Computed values

At the DFT (PBEsol) level, ordered Zr0.5Hf0.5Si (Pmmn, no. 59) shows an a-axis lattice constant of 3.874 Å, a cell length b of 7.544 Å, a length of lattice vector c of 4.774 Å, a crystallographic density Dx of 7.758 g/cm3 and a mean distance to the closest neighbouring atom of 2.706 Å.
At the revPBE level, Ga3LuO6 (R3) shows an average electron effective mass of 0.25 mₑ.
At the DFT (PBE) level, Pd (Fm-3m) shows a DOS within ~0.2 eV of EF of 2.114 states/eV per atom and an average band velocity magnitude at EF of 2.982 10⁵ m/s.
At the DFT (PBEsol) level, Ba2PtH6 (Cmce, no. 64) shows a cell volume per atom of 13.9 Å³/atom.
At the SevenNet-l3i5 (machine-learned potential) level, Mg4ZrHfO8 (C2/m) shows a heat of formation of -2.97 eV atom⁻¹.
At the DFT-LDA level, SnSi2O6 (C2, no. 5) (uniaxially strained by -1.5% along [100]) shows a theoretical direct gap Eg,dir of 3.243 eV.
According to PBE+D3(BJ), In3GaSe3S (P3m1) has an a-axis lattice constant of 3.917 Å, a length of lattice vector c of 16.41 Å, a crystallographic density Dx of 5.204 g/cm3, a mean distance to the closest neighbouring atom of 2.582 Å, a shortest S–neighbor distance in the first coordination shell of 2.541 Å and a maximum first-shell S–neighbour separation r_max of 2.541 Å.
According to DFT (PBEsol), Ba2FeSnO6 (P4/mmm, no. 123) (uniaxially strained by -0.75% along [001]) has a magnetic moment per atom of 0.36 Bohr magnetons per atom.
At the DFT (PBE) level, IrCo3Si4 (R3, no. 146) ((0001) in-plane biaxial strain of -3%, no out-of-plane cell relaxation) (remark: without LO-TO splitting) shows a top zone-centre optical mode of 457 1/cm.
According to DFT (PBEsol), rock-salt lead monotelluride ((001) in-plane biaxial strain of +2%) has a cell volume per atom of 34.7 Å³/atom. In the lab, unstrained PbTe (Fm-3m) shows a volume of 29.18 Å³/atom (diffraction).
According to MS2, Cs2PbSnBr6 (P4/mmm, no. 123) (remark: doubtful: it includes the strain energy of another functional's geometry) has a heat of formation of -1.36 eV atom⁻¹.
According to WC, Cd2ZnS2Se (I-4m2, no. 119) ((001) in-plane biaxial strain of -0.5%) has a cell volume per atom of 23.7 Å³/atom.
According to DFT (PBE), a two-dimensional crystal of indium oxide chloride (InOCl) has an ionization potential of 7.43 eV.
According to DFT (PBE), Pb4SSeTe2 (Pmm2) (+0.8% biaxial strain in the (010) plane) (remark: doubtful) has an average electron effective mass of 0.14 mₑ.
According to MEAM (force field), MnFeCo3Ni3 (P-4m2) has a C44 of 92.19 GPa, a polycrystalline Poisson's ratio ν (Hill average) of 0.318, a polycrystalline longitudinal sound velocity of 5.868 km s⁻¹, a transverse acoustic velocity vT in polycrystalline form of 3.035 km s⁻¹ and a ΘD (elastic) of 451.3 K.
At the PBE+D3(BJ) level, Mo4SSe6Te (Pm, no. 6) (uniaxially strained by +1.5% along [010]) shows a cell volume per atom of 20.2 Å³/atom.
According to DFT-LDA, zinc-blende InSb (F-43m) (+0.8% uniaxial strain along [111]) has a cell volume per atom of 34.1 Å³/atom. Experiment gives unstrained InSb (F-43m) a volume of 33.98 Å³/atom (diffraction).
At the GLLB-SC level, matlockite PbFCl (under 2 GPa pressure) shows an average electron effective mass of 0.46 mₑ.
At the r²SCAN+D3(BJ) level, ordered InSe0.25S0.75 (P-3m1, no. 164) shows a cell volume per atom of 27.2 Å³/atom.
At the DFT (PBEsol) level, ScInSi2O7 (C2, no. 5) ((010) in-plane biaxial strain of +1%) shows a hole effective mass (harmonic mean over directions) of 2.248 mₑ, an E(ε) − E(0) of 1.683 meV/atom and a mean in-plane stress σ∥ (positive = tensile) of 2.508 GPa.
At the DFT (PBE) level, ordered Hf0.5Zr0.5N (C2/m, no. 12) (sheared by +1.2% between the [100] and [010] axes) shows a theoretical bandgap energy of 0.00 eV.
At the DFT (PBEsol) level, BaAgTeF (P4/nmm, no. 129) (remark: without LO-TO splitting) shows a top zone-centre optical mode of 238 1/cm.
At the GFN1-xTB (tight binding) level, W4SSe7 (Pm) (+1% biaxial strain in the (001) plane, other dimensions held) (remark: doubtful) shows an average electron effective mass of 0.65 mₑ.
At the DFT (PBE) level, cobaltous carbonate (CoCO3) (R-3c, no. 167) (uniaxially strained by +3% along [0001]) shows an a-axis lattice constant of 4.657 Å, a length of lattice vector c of 15.51 Å, a crystallographic density Dx of 4.068 g/cm3, a mean distance to the closest neighbouring atom of 1.463 Å, a shortest C–neighbor distance in the first coordination shell of 1.296 Å and a maximum first-shell C–neighbour separation r_max of 1.296 Å. When unstrained CoCO3 (calcite type (cobalticalcite), R-3c) is measured, a = 4.658, c = 14.958 Å (299 K, X-ray diffraction). When unstrained CoCO3 (sphaerocobaltite, R-3c) is measured, the density is 4.13 g/cm³.